First-principles data

PET-OMAD-S+D3(BJ) (machine-learned potential) run on SnZr2HfS8 (C2/m, monoclinic), ε_biax = -3% in the (001) plane finished: volume = 20 Å³ per atom
PET-OMat-S (machine-learned potential) run on TiCrCN (Pmmm, orthorhombic), ε_biax = +1.2% in the (001) plane finished: volume = 10 Å³ per atom
SevenNet-l3i5 (machine-learned potential) run on AlIn3B2N6 (Cm, monoclinic), under 10 GPa finished: volume = 11 Å³ per atom
MEAM (force field) run on Pt3Fe (P4/mmm, tetragonal), ε_biax = +1.5% in the (001) plane finished: volume = 14 Å³ per atom; vs measured: unstrained Pt3Fe (Pm-3m): volume 14.42 Å³/atom (diffraction)
SevenNet-l3i5 (machine-learned potential) run on HfAgS2 (R3m, rhombohedral) finished: volume = 20 Å³ per atom
PBEsol run on WNb2TaO8 (Cmm2, orthorhombic) finished: volume = 12 Å³ per atom
r²SCAN run on Mo5W3N8 (P-6m2, hexagonal), under 5 GPa finished: volume = 10 Å³ per atom
GFN1-xTB (tight binding) run on Ga2AlAs3 (I-4m2) finished: volume = 23 Å³ per atom
r²SCAN run on MoTiSi4 (P2/c, monoclinic) finished: volume = 14 Å³ per atom
PBE run on Pt8Ge3Si5 (Pm, monoclinic), uniaxially strained by +2% along [100] finished: volume = 16 Å³ per atom
r²SCAN run on ZnHgTe2 (R3m, rhombohedral) finished: volume = 32 Å³ per atom
PBEsol run on Sr2ScNbO6 (P4/mmm) finished: volume = 13 Å³ per atom
rigid-ion Morse (force field) run on Mg2ZnO3 (C2/m) finished: volume = 9 Å³ per atom
r2SCAN+rVV10 run on Cs2NaCoF6 (R-3m), -0.5% biaxial strain in the (0001) plane finished: volume = 16 Å³ per atom
MACE-MPA-0 (machine-learned potential) run on TiHfO4 (C2/m, monoclinic), C2/m chemical order, 25% hetero-pairs finished: volume = 13 Å³ per atom
PET-OMat-S (machine-learned potential) run on Ti3TaSi4 (Pmmm, orthorhombic), ε_biax = -0.5% in the (100) plane finished: volume = 15 Å³ per atom
PET-MAD-S 1.6 (machine-learned potential) run on ZnMgCd2S2Se2 (Fmm2, orthorhombic), uniaxially strained by -0.8% along [010] finished: volume = 25 Å³ per atom
PBEsol run on BiTaO4 (Cmmm) finished: volume = 14 Å³ per atom; vs measured: BiTaO4 (Pnna): volume 13.72 Å³/atom (diffraction)
PBE+D3(BJ) run on SnTiS4 (C2/m, monoclinic) finished: volume = 20 Å³ per atom
PBEsol run on NbN (Fm-3m) finished: volume = 10 Å³ per atom; vs measured: volume 10.47 Å³/atom (diffraction)
r2SCAN+rVV10 run on Sn2SrCaO6 (I-42m, tetragonal) finished: volume = 13 Å³ per atom
SevenNet-0 (machine-learned potential) run on TiInCN (P4/mmm, tetragonal) (remark: doubtful: it relaxed to a cell whose proportions differ from the given one's by over 8%) finished: volume = 12 Å³ per atom
EAM (force field) run on AlCu2Ag (R3m, rhombohedral), under 4.5 GPa finished: volume = 14 Å³ per atom
PBEsol run on InGaAl2O6 (R3), at 7.5 GPa finished: volume = 9 Å³ per atom